Calculated properties

formula, symmetry, system, experiment, functional, remark, result
MgZrIrIn, F4̄3m, -, -, SevenNet-0 (machine-learned potential), -, compression modulus 138 GPa
MgCd₃S₂Se₂, R3m, +3% biaxial strain in the (0001) plane, -, HSE06, -, computed direct band gap 1.218 eV; strain-induced change in total energy 14.06 meV atom⁻¹; average in-plane stress (σ_xx + σ_yy)/2 (tensile > 0) 3.645 GPa
RuCoCu₂Al₂, Fmm2, -, -, PET-OMat-S (machine-learned potential), doubtful: it relaxed to a cell whose proportions differ from the given one's by over 8%, enthalpy of formation 0.00 eV per atom
PtBiS, P2₁3, -, -, PET-MAD-S 1.6 (machine-learned potential), -, softest optical mode frequency at q = 0 (negative if unstable) 52.16 cm⁻¹
C₂H₆Br₅SeTa, Cmc2₁, +0.8% biaxial strain in the (100) plane, -, r2SCAN+rVV10, -, computed energy band gap 2.25 eV
MgCd₃Te₄, Amm2, -, -, PBEsol, -, atomic volume 34.1 Å^3/atom
Ba₂Al₂O₅, P4/mmm, at 20 GPa, -, vdW-DF2, -, atomic volume 12.6 Å^3/atom
YBO₃, R3̄c, -, -, PBEsol, -, enthalpy of formation -3.19 eV per atom
NaBr, P63/mmc, at 3 GPa, "NaBr (rock-salt, Fm-3m) at ambient pressure: band gap = 7.5 eV (approximate)", HSE06, -, computed energy band gap 5.31 eV
VZrS₂Se₂, P3̄m1, at 2 GPa, -, revTPSS, -, total magnetic moment per atom 0.17 μ_B/atom
Ir3Se4, R-3m, -, -, r2SCAN+rVV10, -, atomic volume 20.0 Å^3/atom
TaIr₂, Cmmm, -1.5% uniaxial strain along [100], -, r²SCAN, -, longest Ir–X distance (X = first-shell neighbor) 2.904 Å; avg. transverse strain ε_T 0.518 %
CS2, P42/mnm, -, -, HSE06+D3, -, computed direct band gap 4.066 eV; c11 2.98 GPa; c12 3.23 GPa; c13 3.51 GPa; c33 6.40 GPa; c44 1.19 GPa
Tl₂O, R3̄m, -, -, rev-vdW-DF2, -, computed energy band gap 0.49 eV
GaCdBi₂, Fm3̄m, -, -, HSE06, -, enthalpy of formation 0.14 eV per atom
HfNi₇, P6̄m2, -, -, vdW-DF2, doubtful: it includes the strain energy of another functional's geometry, enthalpy of formation -0.12 eV per atom
C₁₈H₁₀O₄, P1̄, -, "volume = 10.14 Å³/atom (173 K, diffraction)", rVV10, -, atomic volume 9.7 Å^3/atom
Sr2MgReO6, I4/m, -, -, LDA, -, DOS within ~0.2 eV of E_F 0.519 states/eV per atom; largest local spin magnetic moment μ_spin 0.001 Bohr magnetons
InGaS₃, P6₁, -, band gap = 2.73 eV (imaging spectroscopic ellipsometry), B1WC, -, computed direct band gap 3.168 eV
Pt₁₂Ni₂Ru, I4/m, -, -, r²SCAN, -, total magnetic moment per atom 0.42 μ_B/atom
ScNi₂Si₃, I4/mmm, +3% uniaxial strain along [100], -, N12, -, "DOS within ~0.4 eV of E_F 0.495 states/eV per atom; strain-induced change in total energy 6.802 meV atom⁻¹; σ (uniaxial, tension positive) 5.359 GPa"
Cs₂GeF₆, Fm3̄m, -, volume = 20.18 Å³/atom (diffraction), r²SCAN, -, atomic volume 19.9 Å^3/atom
C40 CrSi₂, -, +1% uniaxial strain along [11-20], "unstrained CrSi2 (hexagonal C40, P6222): band gap = 0.4 eV (quoted from earlier experiments)", PBEsol+DMFT, -, computed energy band gap 0.27 eV
O3-NaCoO₂, R3̄m, +0.5% uniaxial strain along [1-100], -, PBEsol, doubtful, electron effective mass m* 1.07 m_0